First-principles data

Zn2GaPN4 in I-4 was studied in PET-OMAD-S (machine-learned potential) (remark: without LO-TO splitting), where its ω_max(Γ) equals 858 cm^-1. Within PET-OMAD-S (machine-learned potential), MgSe2Zn in #31 (in the MgCdSe2 lattice) (remark: without LO-TO splitting) is found to have an ω_max(Γ) of 247 cm^-1. HPbSeCl in C2/m (-1.5% biaxial strain in the (001) plane) was studied in rVV10 (remark: without LO-TO splitting), where its ω_max(Γ) equals 2262 cm^-1. Within DFT-PBEsol, AlSr2Zn2 in #71 (remark: without LO-TO splitting) is found to have an ω_max(Γ) of 269 cm^-1. As measured, NiO3Ti (R-3) has a highest zone-centre phonon of 705 cm⁻¹ (powder, Raman spectroscopy). Within DFT-HSE06, ilmenite NiO3Ti (remark: not the ground state; without LO-TO splitting) is found to have an ω_max(Γ) of 724 cm^-1. Ca2Au in Cmce (-0.5% uniaxial strain along [100]) was studied in DFT-r2SCAN (remark: without LO-TO splitting), where its ω_max(Γ) equals 175 cm^-1. AlCu2ScSe4 in #121 ((001)-plane biaxial strain: +0.5%) was studied in DFT-PBEsol (remark: without LO-TO splitting), where its ω_max(Γ) equals 345 cm^-1. VMn3 in Pm-3m was studied in DFT-r2SCAN (remark: without LO-TO splitting), where its ω_max(Γ) equals 377 cm^-1. Experiment gives LuO4V (I41/a) at ambient pressure a highest zone-centre phonon of 830 cm⁻¹ (Raman). scheelite-type LuO4V (at p = 20 GPa) was studied in DFT-HSE06 (remark: without LO-TO splitting), where its ω_max(Γ) equals 930 cm^-1. AlGa2In3Sb6 in #115 was studied in DFT-r2SCAN (remark: without LO-TO splitting), where its ω_max(Γ) equals 317 cm^-1. C4Hf3V in #139 was studied in DFT-PBEsol (remark: without LO-TO splitting), where its ω_max(Γ) equals 692 cm^-1. As measured, BeSe (F-43m) has a highest zone-centre phonon of 501 cm⁻¹ (film, Raman scattering). Within r2SCAN+D4, B3 BeSe (at p = 10 GPa) (remark: without LO-TO splitting) is found to have an ω_max(Γ) of 579 cm^-1. Within MACE-MPA-0 (machine-learned potential), CCo2 in #58 (+2.4% [100] uniaxial strain) (remark: without LO-TO splitting) is found to have an ω_max(Γ) of 500 cm^-1. Within PET-OMat-S (machine-learned potential), Al2S4Sr in #97 (remark: without LO-TO splitting) is found to have an ω_max(Γ) of 499 cm^-1. Nb2Pt in I4/mcm (+0.8% biaxial strain in the (001) plane) was studied in PET-MAD-S 1.6 (machine-learned potential) (remark: without LO-TO splitting), where its ω_max(Γ) equals 264 cm^-1. Within r2SCAN+D3(BJ), In2BiSbS2 in Cm (-3% uniaxial strain along [010]) (remark: without LO-TO splitting) is found to have an ω_max(Γ) of 282 cm^-1. AsSbZn in #156 (in the HgSbAs lattice) was studied in DFT-r2SCAN (remark: without LO-TO splitting), where its ω_max(Γ) equals 167 cm^-1. Within DFT-PBEsol, Cr4NiGaS8 in F-43m (remark: without LO-TO splitting) is found to have an ω_max(Γ) of 411 cm^-1. Within DFT-r2SCAN, AsMg4P2Rb in #123 ([100] axis strained by +3.6%, remaining dimensions unchanged) (remark: without LO-TO splitting) is found to have an ω_max(Γ) of 359 cm^-1. Within DFT-r2SCAN, H6IrNaPb in #216 (remark: without LO-TO splitting) is found to have an ω_max(Γ) of 2035 cm^-1. Within DFT-PBEsol, MgPSe2Br in C2/m (remark: without LO-TO splitting) is found to have an ω_max(Γ) of 365 cm^-1. When CaO (Fm-3m) is measured, the highest zone-centre phonon is 311 cm⁻¹. Within DFT (LDA), rock-salt CaO in Fm-3m (remark: without LO-TO splitting) is found to have an ω_max(Γ) of 292 cm^-1. AuS2Cl in C2221 (on the lattice of AuS2Br) was studied in r2SCAN+D3(BJ) (remark: without LO-TO splitting), where its ω_max(Γ) equals 643 cm^-1. Within DFT-PBEsol, Pd2Cl5F3 in Cm (remark: without LO-TO splitting) is found to have an ω_max(Γ) of 607 cm^-1. Within DFT-PBEsol, Cs2NaRhF6 in Fm-3m (+4.5% biaxial strain in the (001) plane, other dimensions held) (remark: without LO-TO splitting) is found to have an ω_max(Γ) of 489 cm^-1. Measurements on GaGeTe (alpha, trigonal layered, R-3m) find a highest zone-centre phonon of 296 cm⁻¹ (300 K, Raman scattering). GaGeTe in #12 was studied in BEEF-vdW (remark: doubtful: differences from other cells or methods may come from unequal k-meshes, smearings or other settings; without LO-TO splitting), where its ω_max(Γ) equals 270 cm^-1. Within PET-OMAD-S (machine-learned potential), Al4InP5 in #160 (at p = 3 GPa) (remark: without LO-TO splitting) is found to have an ω_max(Γ) of 480 cm^-1. Within MACE-MPA-0 (machine-learned potential), Fe2NVZn in #123 (remark: not the ground state; without LO-TO splitting) is found to have an ω_max(Γ) of 538 cm^-1. LaGaF6 in R-3 was studied in SevenNet-l3i5 (machine-learned potential) (remark: doubtful; without LO-TO splitting), where its ω_max(Γ) equals 613 cm^-1. Within MACE-MPA-0 (machine-learned potential), KRhSe2 in #164 (in the KRhS2 lattice) (remark: without LO-TO splitting) is found to have an ω_max(Γ) of 238 cm^-1. Within SevenNet-l3i5 (machine-learned potential), Cs3FH2 in #71 (remark: without LO-TO splitting) is found to have an ω_max(Γ) of 549 cm^-1. AgIrCuAl3 in P2/m was studied in DFT-PBEsol (remark: without LO-TO splitting), where its ω_max(Γ) equals 358 cm^-1.